[r²SCAN0] alpha-Na₂B₄O₇: energy of formation = -2.57 eV per atom [experiment: formation enthalpy = -3291 kJ/mol, or -2.624 eV/atom (triclinic, 298 K)]
[PET-OMat (a learned potential that was trained on PBE), at its own relaxed structure and not DFT's] H₃PO₄ (P2₁/c, no. 14): energy of formation = -1.53 eV per atom [experiment: formation enthalpy = -1279 kJ/mol (single crystal, 298.15 K, relative to white phosphorus)]
[r²SCAN, Reuss's bound at 300 K] orthorhombic perovskite NaOsO₃: bulk modulus = 161 GPa [experiment: bulk modulus = 152 GPa (orthorhombic perovskite, synchrotron XRD compression to 41 GPa)]
[RPBE] stibnite Sb2S3 (Pnma) (remark: it relaxed far from the starting structure): volume = 34.0 Å³ per atom [experiment: volume = 24.25 Å³/atom (diffraction)]
[PBE, Reuss's bound, as under hydrostatic pressure] tetragonal CsPb₂Br₅ (I4/mcm, no. 140): bulk modulus = 10 GPa [experiment: bulk modulus = 11.5 GPa (tetragonal layered, high-pressure diffraction)]
[HSE06 with spin-orbit coupling] chalcostibite CuSbS₂, on the r2SCAN+rVV10 structure: calculated band gap = 1.60 eV [experiment: band gap = 1.4 eV (powder, diffuse reflectance)]
[r²SCAN0] BaMn₂Sb₂ (I4/mmm, no. 139): spin moment of Mn = 4.51 μB [experiment: ordered moment = 3.83 μB (tetragonal ThCr2Si2-type, single crystal, for Mn, 6 K, single-crystal neutron diffraction)]
[r²SCAN+D3] Hf₅Sn₃ (P6₃/mcm, no. 193): energy of formation = -0.47 eV per atom